InAuS3 [C2/c] by DFT (PBEsol) -> electron effective mass 0.64 m_0
AuCdSn2 [P-3m1] by PET-OMat-S (machine-learned potential) -> heat of formation -0.1 eV/atom
NiSb2 [Pnnm], -1.6% biaxial strain in the (010) plane by DFT (PBEsol) -> lowest optical phonon frequency at Γ (imaginary shown as negative) 90.08 cm⁻¹
PdAg5Sn2 [Pmm2] by LAK (remark: doubtful: it includes the strain energy of another functional's geometry) -> heat of formation 0.0 eV/atom
defect chalcopyrite zinc thiogallate [I-4], +2% biaxial strain in the (001) plane by PET-OMAD-S+D3(BJ) (machine-learned potential) -> V/N 20 Å^3/atom
CuAlSSe [R3m] by PBEsol+D3(BJ) -> electron effective mass 0.30 m_0
W3MoS6Se2 [P3m1], +3% uniaxial strain along [11-20] by PBE+D3(BJ) -> average lateral strain -0.525 %
ScTi3N4 [Pm-3m], +1% biaxial strain in the (001) plane by PET-OMAD-S (machine-learned potential) -> strain-induced change in total energy 3.386 meV/atom, mean in-plane stress σ_∥ (positive = tensile) 5.415 GPa
CsKPb2I6 [P4/mmm] by MACE-MPA-0 (machine-learned potential) -> lowest optical phonon frequency at Γ (imaginary shown as negative) -43.58 cm⁻¹
GaAlPAs [Pmm2], +1% biaxial strain in the (001) plane by DFT (PBEsol) -> strain-induced change in total energy 1.563 meV/atom, mean in-plane stress σ_∥ (positive = tensile) 1.183 GPa
LaLuH6 [R-3m] by PET-OMat-S (machine-learned potential) -> V/N 9 Å^3/atom
Y2InGaO6 [P-6m2], at 2 GPa by PET-OMAD-S+D3(BJ) (machine-learned potential) -> V/N 13 Å^3/atom
LuScTa2O8 [P2] by DFT (PBE) (remark: doubtful) -> electron effective mass 1.93 m_0
CuAu-ordered GaP0.5As0.5 [P-4m2], +2% biaxial strain in the (100) plane by GFN1-xTB (tight binding) -> strain-induced change in total energy 7.121 meV/atom, mean in-plane stress σ_∥ (positive = tensile) 2.427 GPa
In2PAs [Ama2] by DFT (PBEsol) -> V/N 27 Å^3/atom
fcc ruthenium metal by AM05 -> density of electronic states g(E) within roughly 0.2 eV on either side of the Fermi level 1.098 states/eV per atom
rock-salt AgF [Fm-3m], +0.75% biaxial strain in the (001) plane by WC -> avg. Fermi velocity v_F 2.083 10⁵ m/s
niobium phosphide [P63/mmc] by PET-MAD-S 1.6 (machine-learned potential) -> incompressibility 171 GPa; vs experimental value: NbP (I41md): bulk modulus = 207 GPa (synchrotron XRD in a diamond anvil cell)
bismuth niobate [Cmmm] by PBE+rVV10L (remark: doubtful: it includes the strain energy of another functional's geometry) -> heat of formation -2.0 eV/atom
Fe5Pd2PtNi2 [P4mm] by PET-OMat-S (machine-learned potential) -> incompressibility 148 GPa
In2GaAlO6 [R3] by PBE+D3(BJ) -> electron effective mass 0.20 m_0
cobalt disilicide [I4/mmm], at 4 GPa by DFT (PBEsol) -> volumetric mass density 5.559 g/cm^3, average distance from each atom to its closest neighbor 2.309 angstrom, shortest Co nearest-neighbor distance 2.331 angstrom; vs experimental value: CoSi2 (cubic, Fm-3m) at ambient pressure: density = 4.954 g/cm³
ordered W0.5Mo0.5S2, atomically thin sheet by DFT (PBEsol) -> ionization potential 5.9 eV
Sc2InGaS6 [P-6m2] by DFT (PBEsol) -> volumetric mass density 3.591 g/cm^3, average distance from each atom to its closest neighbor 2.484 angstrom, unit-cell parameter a 4.065 angstrom, c 15.09 angstrom, average distance from the S site to its first coordination shell 2.514 angstrom